GFN1-xTB (tight binding) run on 21R-SiC (R3m), Sb substituting for Si (site 2 of 7), 3.57% Sb finished: calculated largest Eg near the Fermi energy = 1.964 eV, calculated energy of the lowest unoccupied state relative to the highest occupied state = 0.000 eV [experimental value: undoped SiC (21R, R3m): band gap 2.85 eV (indirect, exciton energy gap, free-exciton binding energy not added, low temperature, optical absorption and luminescence)]
DFT-HSE06 run on CuHg2BSe4 (I-4), zinc incorporated on the boron sublattice, site fraction 1/5 finished: calculated largest Eg near the Fermi energy = 0.720 eV, calculated energy of the lowest unoccupied state relative to the highest occupied state = 0.000 eV
DFT-HSE06 run on Pt2SSe2Te (P2_1, monoclinic), P_Se (next to 2 Pt and 1 Te), 6.25% P finished: calculated largest Eg near the Fermi energy = 0.803 eV, calculated energy of the lowest unoccupied state relative to the highest occupied state = 0.696 eV, total spin moment ms of the cell = 1 Bohr magnetons, maximum local spin moment = 0.208 Bohr magnetons
N12-SX run on CsSbCl6 (R-3, rhombohedral), V_Cl⁰, 32-atom cell finished: calculated largest Eg near the Fermi energy = 1.997 eV, calculated energy of the lowest unoccupied state relative to the highest occupied state = 1.207 eV, total spin moment ms of the cell = 1 Bohr magnetons, maximum local spin moment = 0.285 Bohr magnetons
DFT (LDA) run on orthorhombic ZnSiN2, As_N (site 2 of 2), 1 in 16 finished: calculated largest Eg near the Fermi energy = 2.165 eV, calculated energy of the lowest unoccupied state relative to the highest occupied state = 2.165 eV
r²SCAN+D3(BJ) run on KBrF6 (R-3m, rhombohedral) finished: calculated largest Eg near the Fermi energy = 4.074 eV, calculated energy of the lowest unoccupied state relative to the highest occupied state = 4.074 eV
DFT-HSE06 run on Zn2SnSiO6 (C2, monoclinic), Pb_Sn, 1 in 4 finished: calculated largest Eg near the Fermi energy = 3.178 eV, calculated energy of the lowest unoccupied state relative to the highest occupied state = 3.178 eV
DD-r²SCANH run on LaBi2AlO6 (R3), Sr substituting for La, 1 in 4 finished: calculated largest Eg near the Fermi energy = 2.340 eV, calculated energy of the lowest unoccupied state relative to the highest occupied state = 1.548 eV, total spin moment ms of the cell = 1 Bohr magnetons, maximum local spin moment = 0.156 Bohr magnetons
DFT (LDA) run on α-B (R-3m) finished: calculated largest Eg near the Fermi energy = 1.525 eV, calculated energy of the lowest unoccupied state relative to the highest occupied state = 1.525 eV [experimental value: B (β, R-3m): band gap 1.53 eV (direct)]
PBE0@PBE run on ordered Zn0.25Cd0.75Se (P-43m, cubic), Zn_Cd⁰, 32-atom cell finished: calculated largest Eg near the Fermi energy = 2.186 eV, calculated energy of the lowest unoccupied state relative to the highest occupied state = 2.186 eV
DFT-HSE06 run on CsNO2 (P3_121, trigonal) finished: calculated largest Eg near the Fermi energy = 4.381 eV, calculated energy of the lowest unoccupied state relative to the highest occupied state = 4.381 eV
DFT-PBEsol run on thallium zirconium telluride Tl4ZrTe4 (C2/m, monoclinic), I_Te (next to 4 Tl and 2 Zr), 1 in 12 finished: calculated largest Eg near the Fermi energy = 0.423 eV, calculated energy of the lowest unoccupied state relative to the highest occupied state = 0.000 eV
DFT-HSE06 run on InAl3P2As2 (Cm, monoclinic), Sb_P (next to 3 Al and 1 In), 1 in 8 finished: calculated largest Eg near the Fermi energy = 2.097 eV, calculated energy of the lowest unoccupied state relative to the highest occupied state = 2.097 eV
r²SCAN+D3(BJ)-ATM run on orthorhombic CaTiO3 (Pnma), Y substituting for Ca, 1 in 8 finished: calculated largest Eg near the Fermi energy = 3.030 eV, calculated energy of the lowest unoccupied state relative to the highest occupied state = 0.000 eV [experimental value: undoped CaTiO3 (Pnma): band gap 3.62 eV]
DD-r²SCANH run on MgHN (Ama2) finished: calculated largest Eg near the Fermi energy = 5.187 eV, calculated energy of the lowest unoccupied state relative to the highest occupied state = 5.187 eV
DFT-r2SCAN run on KNaLaNbO5 (P4/nmm, tetragonal), Ru_Nb, 1 in 4 finished: calculated largest Eg near the Fermi energy = 1.492 eV, calculated energy of the lowest unoccupied state relative to the highest occupied state = 1.492 eV
GW (G0W0@HSE06) run on TiSi2C3 (Cm, monoclinic), C_i⁰, 48-atom cell finished: calculated largest Eg near the Fermi energy = 1.876 eV, calculated energy of the lowest unoccupied state relative to the highest occupied state = 1.876 eV
DFT-HSE06 run on K2NiF4-type Ba2ZrO4, Ge_O (next to 1 Zr), 1 in 20 finished: calculated largest Eg near the Fermi energy = 1.732 eV, calculated energy of the lowest unoccupied state relative to the highest occupied state = 0.000 eV, total spin moment ms of the cell = 2 Bohr magnetons, maximum local spin moment = 0.916 Bohr magnetons
DFT-r2SCAN run on beta-TeO3, Ta_Te, 25% Ta finished: calculated largest Eg near the Fermi energy = 2.096 eV, calculated energy of the lowest unoccupied state relative to the highest occupied state = 0.000 eV [experimental value: undoped TeO3 (R-3c): optical gap 3.1 eV (at an unstated temperature, by diffuse reflectance)]
DFT-HSE06 run on lithium titanium iridium silicide LiTiIrSi (F-43m, cubic), Mg_Li, 1 in 16 finished: calculated largest Eg near the Fermi energy = 1.776 eV, calculated energy of the lowest unoccupied state relative to the highest occupied state = 0.000 eV
DFT-HSE06 run on SiO2 (P1, triclinic), Se_O (site 8 of 8), 1 in 40 finished: calculated largest Eg near the Fermi energy = 5.668 eV, calculated energy of the lowest unoccupied state relative to the highest occupied state = 5.668 eV [experimental value: undoped SiO2 (amorphous, fused silica): band gap 8.9 eV]
DD-r²SCANH run on orthorhombic-II HfO2, Co_Hf, 12.5% Co (remark: doubtful: the cells may be in different spin or electronic states, so their differences needn't come from the stated change) finished: calculated largest Eg near the Fermi energy = 1.333 eV, calculated energy of the lowest unoccupied state relative to the highest occupied state = 0.938 eV [experimental value: undoped HfO2 (phase not stated): band gap 6.0 eV]
DFT-HSE06 run on ZnMoO4 (P2/c) finished: calculated largest Eg near the Fermi energy = 3.562 eV, calculated energy of the lowest unoccupied state relative to the highest occupied state = 3.562 eV [experimental value: band gap 3.17 eV (powder, diffuse reflectance)]
DFT-PBEsol run on potassium sodium copper arsenide K3NaCu2As2 (Pm, monoclinic) finished: calculated largest Eg near the Fermi energy = 0.876 eV, calculated energy of the lowest unoccupied state relative to the highest occupied state = 0.876 eV